rev-vdW-DF2 gives Sb2Si3S9 (space group P6_3/m, #176) (+2% biaxial strain in the (0001) plane, other dimensions held) an electron effective mass of 0.81 mₑ.
rMS-RPBEl gives cubic Hf3N4 a mean atomic volume of 10.7 Å³ per atom. When Hf3N4 (I-43d) is measured, the volume is 10.75 Å³/atom (diffraction).
r2SCAN+D3(BJ) gives TiSeTe (space group P2_1/m, #11) (on the lattice of HfSeTe) an average nearest-neighbor distance of 2.659 Å and a ⟨d_NN⟩ (Ti site, 6-fold coordination) of 2.707 Å.
HISS predicts that C6FI2N3O6 (space group C2) (at 2 GPa) has a computed E_g^dir of 3.161 eV.
HSE06 gives SrLiAs (space group P6_3/mmc, #194) a computed E_g^dir of 1.935 eV.
PBEsol predicts that Hf2MoPb (space group P4/mmm, #123) (remark: without LO-TO splitting) has a top zone-centre optical mode of 189 1/cm.
r²SCAN predicts that MgAl2SnO6 (space group P-3m1) has a median of the optical transition energies of 11.04 eV.
LDA gives rock-salt GaTe (at 4 GPa) a N(E) within ~0.2 eV of E_F of 0.345 states/eV per atom and an average band velocity magnitude at E_F of 12.96 10⁵ m/s.
r²SCAN gives V2MnGa (space group Ama2) a N(E) within ~0.2 eV of E_F of 0.622 states/eV per atom.
HSE06 gives CaBi2HfO6 (space group P-6m2) an E_form of -2.04 eV atom⁻¹.
PBEsol gives Fe2Mn3Pt (space group P-3m1, #164) (-1.2% biaxial strain in the (0001) plane) a N(E) within ~0.2 eV of E_F of 0.824 states/eV per atom, a spin polarization P close to the Fermi level of 71.34 %, a highest spin moment of any atom of 2.561 μB and an average in-plane normal stress (+ tensile, − compressive) of -6.023 GPa.
r²SCAN gives ordered Cd0.2Hg0.8Se0.2Te0.8 (space group Imm2, #44) (-3% biaxial strain in the (001) plane, other dimensions held) an average nearest-neighbor distance of 2.712 Å, a shortest Cd–neighbor distance in the first coordination shell of 2.632 Å and a maximum first-shell bond length around cadmium of 2.796 Å.